DFT results

MS-B86bl gives a (001)-oriented surface of NiSeS (P213, #198) (t_film = 14.2 Å) a density of states within about 0.2 eV of the Fermi energy of 0.704 states/eV per atom.

PBEsol gives Au6Mg5Cu3 (Amm2, #38) (remark: doubtful: the cell and its end members may not have kept one structure) an E_mix (ref. Au3Mg4 and Au3Cu4, both I4/mmm) of -6.531 meV atom⁻¹.

r²SCAN gives a neutral aluminum vacancy defect (site 1 of 3) in TiCu2Al (P4mm, #99) (cell size N_atoms = 48) a density of states within about 0.4 eV of the Fermi energy of 0.449 states/eV per atom.

optB88-vdW gives a neutral platinum vacancy defect (site 1 of 3) in Sn2Pt3S3Se7 (P3m1, #156) (relative to the pure elements, supercell of 45 atoms) (remark: doubtful: it includes the strain energy of another functional's geometry) an E_form of 3.57 eV.

r²SCAN predicts that Mg3HgTeSe3 (R3m, #160) has a theoretical energy gap of 1.52 eV.

HSE06 predicts that a (100)-oriented surface of SrAuAs (I41md, #109) (t_film = 8.8 Å) has a theoretical energy gap of 0.00 eV.

PBEsol predicts that a neutral xenon interstitial in Mg2TiGa (P4/mmm, #123) (cell size N_atoms = 32) has a density of states within about 0.4 eV of the Fermi energy of 0.602 states/eV per atom.

vdW-DF2 gives MnP-type nickel monosilicide (Pnma, #62) a volume per atom of 13.2 A^3/atom. In the lab, it shows a volume of 12.10 Å³/atom (diffraction).

rVV10 predicts that a neutral B interstitial in YSc2Zn (P4/mmm) (32-atom cell) has a density of states within about 0.4 eV of the Fermi energy of 1.270 states/eV per atom.

PBEsol+D3(BJ) gives Ga3Al2P5 (Imm2, #44) a ΔH_f of -0.41 eV/atom.

PBEsol predicts that NiTl2OsO6 (Fm-3m, #225) (remark: not the ground state) has a maximum atom-resolved spin moment of 1.619 μB.

PBEsol predicts that FeCoNi6B4 (Amm2, #38) has a ΔH_f of -0.32 eV/atom.

r2SCAN+rVV10 gives Ge substituting for Pb in K2PbSeTe (P-1) (1 in 6) a substitution energy E_sub of 0.49 eV.

PBEsol predicts that Ta2CrCo (P4/mmm, #123) has a density of states within about 0.4 eV of the Fermi energy of 0.912 states/eV per atom.

r²SCAN predicts that oxygen-site arsenic (2-fold site) in PdHgRh2O6 (Cmmm, #65) (1 out of 18) has a density of states within about 0.4 eV of the Fermi energy of 0.626 states/eV per atom.

r²SCAN predicts that a neutral yttrium-on-copper antisite in quadruple perovskite YCr4Cu3O12 (cell size N_atoms = 40) (remark: doubtful) has a density of states within about 0.4 eV of the Fermi energy of 0.298 states/eV per atom, a spin polarisation near the Fermi level of 87.34 %, a net spin magnetisation per cell of 14 μB and a maximum atom-resolved spin moment of 2.021 μB.